Within r²SCAN, tetragonal La2Ir3CuGa4 in P-4m2, tetragonal is found to have a B0 of 130 GPa. monoclinic Gd2Ti2O7 in C2/m, monoclinic was studied in r²SCAN, where its B0 equals 119 GPa. In the lab, Gd2Ti2O7 (Fd-3m) shows a bulk modulus of 176 GPa (high-pressure X-ray diffraction). orthorhombic YScIr2Ge4 in Immm, orthorhombic was studied in r²SCAN, where its B0 equals 138 GPa. orthorhombic ScPd6Al5 in Cmmm, orthorhombic was studied in r²SCAN, where its B0 equals 160 GPa.